Simulation summary

When CsYTe4 (space group P4/nbm) is calculated with r²SCAN+rVV10, the ΔE_f is -1.13 eV per atom.
We ran r2SCAN on IrGa3 (space group Imm2) and found that its ΔE_f is -0.33 eV per atom. When IrGa3 (P42/mnm) is measured, the formation enthalpy is -165 kJ/mol, or -0.427 eV/atom (298 K, direct synthesis calorimetry).
We ran r2SCAN on Cm2Tc2O7 (space group Fd-3m) and found that its ΔE_f is -2.58 eV per atom.
We ran r2SCAN on ordered Ba0.8Sr0.2 (space group R-3m) and found that its ΔE_f is -0.02 eV per atom.
When Ta12O29(AsO4) (space group C2) is calculated with r2SCAN, the ΔE_f is -2.91 eV per atom.
We ran r2SCAN on Bi2MoO6 (space group Pbca) and found that its ΔE_f is -1.69 eV per atom.
When Zr2VB6 (space group P6/mmm) is calculated with r2SCAN, the ΔE_f is -0.90 eV per atom.
We ran r2SCAN on AgGa5Bi (space group P4/mmm) and found that its ΔE_f is 0.15 eV per atom.
We ran r²SCAN+rVV10 on BiInS2 (space group R3m) and found that its ΔE_f is -0.40 eV per atom.
We ran r2SCAN on Ca6Pd5Sn (space group Immm) and found that its ΔE_f is -0.64 eV per atom.
We ran r2SCAN on SrMgPdSi2 (space group I-4m2) and found that its ΔE_f is -0.58 eV per atom.
When YFe2Ge2 (space group I4/mmm) is calculated with r2SCAN, the ΔE_f is -0.47 eV per atom.
When Fe7O4(PO4)4 (space group P-1) is calculated with r²SCAN+U, the ΔE_f is -2.08 eV per atom.
When RuIr (space group Pmma) is calculated with r2SCAN, the ΔE_f is -0.05 eV per atom.
We ran r²SCAN+rVV10 on C32H32N6O2 (space group P-1) and found that its ΔE_f is -0.06 eV per atom.
We ran r²SCAN+rVV10 on C8H10N4O4S (space group P-1) and found that its ΔE_f is -0.25 eV per atom.